Simulation summary

At the DFT-PBEsol level, TiPO4 [Cmcm] (-1% biaxial strain in the (010) plane) (remark: doubtful) shows a DOS within ~0.4 eV of EF of 0.261 states/eV per atom.
At the DFT-r2SCAN level, WMoN2 [Cc] shows a DOS within ~0.4 eV of EF of 0.314 states/eV per atom.
At the DFT-PBE level, Ru6Ir [P-3m1] (at 6 GPa) shows a DOS within ~0.4 eV of EF of 0.808 states/eV per atom.
At the DFT-r2SCAN level, ThB12 [Fm-3m] (at 2.5 GPa) shows a DOS within ~0.4 eV of EF of 0.122 states/eV per atom.
According to PBE+D3(BJ), Bi5SbS6 [P3m1] has a DOS within ~0.4 eV of EF of 0.149 states/eV per atom.
According to PBE+D3(BJ), NbMo3S8 [P-6m2] (+0.75% uniaxial strain along [0001]) has a DOS within ~0.4 eV of EF of 0.189 states/eV per atom.
According to TPSS, Ti5S8 [C2/m] (+1.2% biaxial strain in the (001) plane) has a DOS within ~0.4 eV of EF of 0.585 states/eV per atom.
According to LDA (VWN), 312 MAX phase Ti3C2Sn has a DOS within ~0.4 eV of EF of 0.345 states/eV per atom.
At the DFT-PBE level, Zr3Mo2CrN6 [P3m1] (remark: not the ground state) shows a DOS within ~0.4 eV of EF of 0.454 states/eV per atom, a spin polarization P close to the Fermi level of 7.79 % and a largest on-site spin moment of 2.092 μ_B.
At the DFT-PBEsol level, klockmannite CuSe [P63/mmc] (+1.6% biaxial strain in the (0001) plane) shows a DOS within ~0.4 eV of EF of 0.363 states/eV per atom, a strain energy of 5.937 meV/atom and an avg. in-plane stress (+ = tension) of 3.087 GPa.
At the DFT-PBE level, Ti3Mo3Al2C4 [P3m1] (at 5 GPa) shows a DOS within ~0.4 eV of EF of 0.417 states/eV per atom.
At the rev-vdW-DF2 level, ordered NaGaSe1.5Te0.5 [P3m1] shows a DOS within ~0.4 eV of EF of 0.631 states/eV per atom.
According to DFT-r2SCAN, ordered As2Se0.5S0.5 [Pc] has a DOS within ~0.4 eV of EF of 0.309 states/eV per atom.
According to DFT-PBE, Ni5AgIn6 [Pmmm] has a DOS within ~0.4 eV of EF of 0.530 states/eV per atom.
According to DFT-PBEsol, ordered Hf0.5Ti0.5N [P3m1] (-1% uniaxial strain along [1-100]) has a DOS within ~0.4 eV of EF of 0.345 states/eV per atom, a strain energy of 1.453 meV/atom and a σ (uniaxial, tension positive) of -4.253 GPa.
According to DFT-PBEsol, IrCo [R-3m] (-0.5% biaxial strain in the (0001) plane) has a DOS within ~0.4 eV of EF of 1.281 states/eV per atom, a largest on-site spin moment of 1.430 μ_B, a strain energy of 1.471 meV/atom and an avg. in-plane stress (+ = tension) of -3.697 GPa.
At the DFT-r2SCAN level, ZrVSi4 [P2] shows a DOS within ~0.4 eV of EF of 0.328 states/eV per atom.
According to DFT-PBEsol, SrHfBi2Sb2 [Aem2] has a DOS within ~0.4 eV of EF of 0.523 states/eV per atom.
At the DFT-r2SCAN level, C14 Laves phase TiFe2 [P63/mmc] (remark: doubtful) shows a DOS within ~0.4 eV of EF of 0.644 states/eV per atom, a spin polarization P close to the Fermi level of -14.50 % and a largest on-site spin moment of 2.400 μ_B. In the lab, TiFe2 (P63/mmc) shows an ordered moment of 1.4 μB (for Fe, the largest, on the 6h site, at 4 K).
At the DFT (LDA) level, Mn2AlB2 MAB phase (spins alternating (100) planes) shows a DOS within ~0.4 eV of EF of 0.632 states/eV per atom, a spin polarization P close to the Fermi level of 7.84 % and a largest on-site spin moment of 0.216 μ_B. When Mn2AlB2 (Cmmm) is measured, the ordered moment is 0.71 μB (for Mn, at 1.6 K, by neutron diffraction).
According to WC, FePt2Ni9 [P4/mmm] has a DOS within ~0.4 eV of EF of 1.302 states/eV per atom, a spin polarization P close to the Fermi level of -52.00 % and a largest on-site spin moment of 2.906 μ_B.
According to DFT-PBEsol, AlGaNAs [P1] (Cm order with 67% unlike pairs) has a DOS within ~0.4 eV of EF of 0.165 states/eV per atom.
According to DFT (LDA), MnB2 [P6/mmm] (-0.8% biaxial strain in the (0001) plane) has a DOS within ~0.4 eV of EF of 0.338 states/eV per atom and a largest on-site spin moment of 1.950 μ_B. As measured, unstrained MnB2 (P6/mmm) has an ordered moment of 2.6 μB (for Mn, 77 K).
According to DFT-PBE, ZrHf3Si8 [C222] has a DOS within ~0.4 eV of EF of 0.314 states/eV per atom.
At the r2SCAN+rVV10 level, WSn2ReS8 [P3m1] shows a DOS within ~0.4 eV of EF of 0.180 states/eV per atom.
At the GFN1-xTB (tight binding) level, Mo3VS7Se [Cm] (at 6 GPa) shows a DOS within ~0.4 eV of EF of 0.393 states/eV per atom.
According to DFT-PBEsol, Pb13Si3 [P3m1] has a DOS within ~0.4 eV of EF of 0.413 states/eV per atom.
According to WC, ordered Ta0.5Nb0.5C [P-6] has a DOS within ~0.4 eV of EF of 0.540 states/eV per atom.
At the DFT-PBEsol level, hcp Ni (no spin) (remark: doubtful: the average over energy may be far from the value at the Fermi level itself, and can even change the other way) shows a DOS within ~0.4 eV of EF of 2.231 states/eV per atom.
At the DFT-r2SCAN level, Co3S4 [Fd-3m] (+1.5% biaxial strain in the (110) plane, other dimensions held) shows a DOS within ~0.4 eV of EF of 0.687 states/eV per atom.
According to optB88-vdW, Mg2CdHg3O6 [P3m1] (remark: doubtful) has a DOS within ~0.4 eV of EF of 0.055 states/eV per atom.
At the DFT-PBE level, orthorhombic TiNiSi (-1.5% uniaxial strain along [010]) shows a DOS within ~0.4 eV of EF of 0.548 states/eV per atom, a strain energy of 1.830 meV/atom and a σ (uniaxial, tension positive) of -2.807 GPa.